DFT results

Ni2PdSb (I4/mmm) / r2SCAN / mean atomic volume: 13.8 Å3/atom
LiLuPt2Be8 (R3m) / r2SCAN / mean atomic volume: 10.6 Å3/atom
Cu2MnGe (I4/mmm) / r2SCAN / mean atomic volume: 13.2 Å3/atom
WFeGe (F-43m) / r2SCAN / mean atomic volume: 14.6 Å3/atom
CdGaSbS (Pmn21) / r2SCAN+rVV10 / mean atomic volume: 26.6 Å3/atom
GaSiAsSe (P-6m2) / vdW-DF3-opt2 / mean atomic volume: 23.6 Å3/atom
CsMn3AuTe4 (Ima2) / r2SCAN+rVV10 / mean atomic volume: 33.9 Å3/atom
orthorhombic IrSi / r2SCAN / mean atomic volume: 14.1 Å3/atom; vs expt.: volume 13.99 Å³/atom (diffraction)
YWN3 (C2/c) / r2SCAN / mean atomic volume: 15.2 Å3/atom
AlWO4 (Pmn21) / PBEsol / mean atomic volume: 10.9 Å3/atom; vs expt.: AlWO4 (C2/m): volume 9.78 Å³/atom (diffraction)
BeGeAs2 (I-42d) / r2SCAN / mean atomic volume: 19.8 Å3/atom
SiTe2 (I-42d) / r2SCAN / mean atomic volume: 34.6 Å3/atom